monoclinic W3MoSi8 (space group C2/m); SevenNet-0 (machine-learned potential); cell volume per atom 13.7 A^3/atom
hexagonal chromium disilicide, under uniaxial strain of -1.2% in the [0001] direction; rSCAN; cell volume per atom 11.6 A^3/atom; vs observed: unstrained CrSi2 (P6422): volume = 12.02 Å³/atom (diffraction)
CsLiNb2S6 (space group R32); MACE-MPA-0 (machine-learned potential); cell volume per atom 22.4 A^3/atom
LiInHf2O6 (space group Pmm2), at 12 GPa; PET-OMat-S (machine-learned potential); cell volume per atom 12.6 A^3/atom